Calculated properties

KSbN<sub>2</sub>O<sub>8</sub> (R-3), +3% biaxial strain in the (0001) plane; PET-OMat-S (machine-learned potential); volume per atom 12.6 Å^3/atom
h-boron nitride (P6<sub>3</sub>/mmc), +0.8% uniaxial strain along [11-20]; rev-vdW-DF2; volume per atom 9.0 Å^3/atom; vs measured: unstrained BN (P63/mmc): volume = 9.04 Å³/atom (diffraction)
Sr<sub>2</sub>HfTiO<sub>6</sub> (Amm2), -1.6% biaxial strain in the (001) plane; PBEsol; volume per atom 12.7 Å^3/atom
Sb (I41/amd); r2SCAN; volume per atom 29.1 Å^3/atom; vs measured: Sb (R-3m): volume = 30.14 Å³/atom (diffraction)